With BEEF-vdW, we obtain for Ti5Ru6As [Immm] a DOS within ~0.4 eV of EF of 0.555 states/eV per atom.

Calculations on K4Ag2SbBi [Amm2] with PBEsol yield a bulk modulus of 19 GPa.

Calculations on Ni8CoMn2Fe [P-31m, trigonal] with r²SCAN yield a net magnetization of 1.45 μB/atom.

With LDA, we obtain for P substituting for S in NaCNS [Pnma] (1 in 8) a total magnetic moment per cell of 1 μB and a largest on-site spin moment of 0.629 μB.

With MVS, we obtain for orthorhombic Cr2B a calculated band gap of 0.00 eV. As measured, it has a band gap of 0 eV (a metal, no gap).

With PET-OMAD-S (machine-learned potential), we obtain for AgPtRh [P4/nmm, tetragonal] a bulk modulus of 200 GPa.

Calculations on Ta_{Ti} in Mo5Nb2Ti [I4/mmm, tetragonal] (1 in 4) with r²SCAN yield a unit-cell parameter a of 6.378 Å, a cell length c of 6.372 Å, a mean dopant-site bond length (CN = 8) of 2.765 Å and a change in average atomic volume of 0.418 %.

Calculations on Vac_{Co}× in CoSrSi [P4/nmm, tetragonal] (24-atom cell, from the pure elements) with r²SCAN yield an energy of formation of 1.41 eV.